Calculated properties

Formula; Symmetry; Case; Method; Remark; Volume per atom [Å³/atom]; measured
GaBNP; P3m1, no. 156; -; PBE+D4; -; 11.8; -
CsRbSnCl6; F-43m, no. 216; -; optB88-vdW; -; 29.6; -
LiAg2Al; Fm-3m, no. 225; -; DFT (PBE); -; 16.0; volume = 15.74 Å³/atom (diffraction)
CdO; Fm-3m; -; r2SCAN+D3(BJ); -; 12.9; volume = 12.94 Å³/atom (diffraction)
carbon dioxide phase V; -; -; r2SCAN meta-GGA; -; 7.6; CO2 (Pa-3): volume = 14.82 Å³/atom (150 K, diffraction)
cubic perovskite lead zirconate; -; at 6 GPa; SCAN; -; 13.9; PbZrO3 (Pbam) at ambient pressure: volume = 14.27 Å³/atom (100 K, diffraction)
HfTiC; R3m, no. 160; -; DFT (PBE); -; 14.8; -
LiBrF6; R-3, no. 148; -; DFT (PBEsol); -; 15.1; -
NbMoCo6; P-6m2, no. 187; -1.2% uniaxial strain along [11-20]; DFT (PBE); -; 11.7; -
10H-silicon carbide; P3m1, no. 156; at 5 GPa; DFT (PBE); -; 10.3; SiC (P3m1) at ambient pressure: volume = 10.34 Å³/atom (diffraction)
copper; I4/mmm, no. 139; -; DFT (PBEsol); -; 11.5; Cu (Fm-3m): volume = 11.60 Å³/atom (diffraction)
VMoC2; R-3m; -; SevenNet-l3i5 (machine-learned potential); -; 9.8; -
MgZn5O6; P31m; +2% biaxial strain in the (10-10) plane; DFT-LDA; -; 11.5; -
SnCdO2; P4mm, no. 99; -; PBE+D3(BJ); -; 17.0; -
CsRbAg2F6; P4/mmm, no. 123; P4/mmm order with 33% unlike pairs; DFT (PBEsol); doubtful: the cells may differ in a second way, such as a distortion that only some of them made, so their differences needn't come from the stated change; 16.6; -
CuSn4; Ccce, no. 68; +3% biaxial strain in the (010) plane; r2SCAN+D3(BJ); -; 23.9; -